Within SevenNet-0 (machine-learned potential), Cd3ZnSe4 [R3m] (remark: without LO-TO splitting) is found to have a highest optical phonon frequency at Γ of 202 1/cm.
Ta2MoO8 [Cmm2] was studied in PET-OMat-S (machine-learned potential), where its lowest zone-centre optic mode frequency (negative when imaginary) equals -290.6 1/cm.
Na2AcBiSe4 [P2/m] was studied in MACE-MPA-0 (machine-learned potential), where its lowest zone-centre optic mode frequency (negative when imaginary) equals 24.91 1/cm.
Sc2InAl2N5 [R-3m] was studied in PET-OMAD-S (machine-learned potential), where its c44 equals 132.9 GPa, its Poisson's ratio from the Hill-averaged bulk and shear moduli equals 0.222, its polycrystalline longitudinal sound velocity equals 8.754 km/s, its aggregate shear-wave velocity V_S equals 5.231 km/s and its Θ_D (elastic) equals 793.0 K.
Within GLLB-SC, chalcopyrite magnesium silicon phosphide (+1% uniaxial deformation along [100]) is found to have a theoretical direct band gap of 2.414 eV. Experimentally, unstrained MgSiP2 (chalcopyrite, I-42d) has a band gap of 2.03 eV.
Within r2SCAN+D3(BJ), Ga3AlP2As2 [Pmm2] (remark: doubtful: it includes the strain energy of another functional's geometry) is found to have a formation energy of -0.51 eV atom⁻¹.
La3GaC [Pm-3m] (lattice fixed to that of Gd3GaC) was studied in HSE03, where its theoretical band gap equals 0.00 eV.
InGa3AsSb3 [R3m] was studied in PET-OMat-S (machine-learned potential), where its lowest zone-centre optic mode frequency (negative when imaginary) equals 30.93 1/cm.
Pb2O3 [P21/c] (at 16 GPa) was studied in DFT (LDA), where its theoretical direct band gap equals 1.018 eV.
VWCN [Pm] was studied in MACE-MPA-0 (machine-learned potential), where its G_H equals 158.0 GPa, its Young's modulus E in the Hill approximation equals 414.5 GPa, its Poisson's ratio from the Hill-averaged bulk and shear moduli equals 0.312, its polycrystalline longitudinal sound velocity equals 7.174 km/s, its aggregate shear-wave velocity V_S equals 3.753 km/s and its Θ_D (elastic) equals 587.1 K.
LaAg2GeSi [I4mm] was studied in DFT-r2SCAN (remark: without LO-TO splitting), where its highest optical phonon frequency at Γ equals 348 1/cm.
BaBi2O4 [R-3m] was studied in r2SCAN+D3(BJ) (remark: without LO-TO splitting), where its highest optical phonon frequency at Γ equals 690 1/cm.
Within MS1, NbRh2Zn [Fmmm] is found to have an electronic DOS in a window of about ±0.4 eV centered on the Fermi energy of 0.350 states/eV per atom.
PtAg5 [P-6m2] was studied in PET-OMat-S (machine-learned potential) (remark: without LO-TO splitting), where its highest optical phonon frequency at Γ equals 166 1/cm.
Within DFT-HSE06, Ta2IrAl3 [P63/mmc] is found to have an electronic DOS in a window of about ±0.4 eV centered on the Fermi energy of 0.402 states/eV per atom, a G_H of 119.1 GPa, a Young's modulus E in the Hill approximation of 298.9 GPa, a c11 of 340.2 GPa, a c12 of 119.4 GPa and a c13 of 131.8 GPa.
Within DFT-r2SCAN, B1 zinc oxide (+1% uniaxial deformation along [001]) is found to have a lowest zone-centre optic mode frequency (negative when imaginary) of 205.0 1/cm.
Within DFT-HSE06, P2O2Te [I4/mmm] is found to have a formation energy of 0.05 eV atom⁻¹.
Within DFT-PBEsol, Ag2ZnSnS3Te [Cm] is found to have a G_H of 17.06 GPa, a Young's modulus E in the Hill approximation of 46.58 GPa, a Poisson's ratio from the Hill-averaged bulk and shear moduli of 0.365, a polycrystalline longitudinal sound velocity of 3.865 km/s, an aggregate shear-wave velocity V_S of 1.782 km/s and a Θ_D (elastic) of 206.9 K.
Within DFT-r2SCAN, Ge9Si [I-4] is found to have an electron effective mass m* of 0.13 m₀.
Fr2MgZnI6 [P-3m1] was studied in optB88-vdW, where its theoretical band gap equals 1.90 eV.
Within WC, Cs2SnGeF2Br4 [Pm] (remark: doubtful) is found to have a direction-averaged hole mass m_h (harmonic mean) of 1.225 m₀.
Ca3BeN2O [P4/mmm] was studied in DFT-r2SCAN, where its direction-averaged hole mass m_h (harmonic mean) equals 0.754 m₀.
Within rVV10, NaAg2BiCl6 [R3] (remark: doubtful: it includes the strain energy of another functional's geometry) is found to have a formation energy of -1.10 eV atom⁻¹.
AgCuBr6 [R-3] was studied in HISS, where its volume per atom equals 27.3 Å3/atom.
Within DFT-PBEsol, Mg3CdSSeTe2 [Cm] (P = 2 GPa) is found to have a volume per atom of 27.7 Å3/atom.
Within PET-MAD-S 1.6 (machine-learned potential), Mg7HgO8 [Pmmm] is found to have a G_H of 93.06 GPa, a Young's modulus E in the Hill approximation of 231.5 GPa, a Poisson's ratio from the Hill-averaged bulk and shear moduli of 0.244, a polycrystalline longitudinal sound velocity of 7.313 km/s, an aggregate shear-wave velocity V_S of 4.256 km/s and a Θ_D (elastic) of 650.9 K.
Hf2ZrNbN4 [P-6m2] was studied in r2SCAN+D3(BJ)-ATM+SOC, where its electronic DOS in a window of about ±0.2 eV centered on the Fermi energy equals 0.353 states/eV per atom.
Zr5MoN6 [P-3m1] was studied in rMS-RPBEl, where its volume per atom equals 11.8 Å3/atom.
Within TASK, AgAlSe2 (silver aluminum selenide) [P-4m2] is found to have a theoretical direct band gap of 2.350 eV. As measured, AgAlSe2 (I-42d) has a band gap of 2.55 eV.
Within DFT-r2SCAN, Ru3As7P5 [P1] is found to have a maximum zone-centre vibrational frequency of the computational cell of 427.3 1/cm and an enthalpy of mixing ΔH_mix from the P-1 end members RuP4 and RuAs4 of 32.28 meV atom⁻¹.
MoTlOCl4 [C2] (+0.75% biaxial strain in the (100) plane) was studied in vdW-DF-C09, where its theoretical band gap equals 0.00 eV.
Within DFT-r2SCAN, Y2Pt2Ag [Immm] (on the lattice of Y2Pt2Cu) is found to have an average distance from each atom to its closest neighbor of 2.725 Å and an average Ag-site bond length (4 nearest neighbors) of 2.640 Å.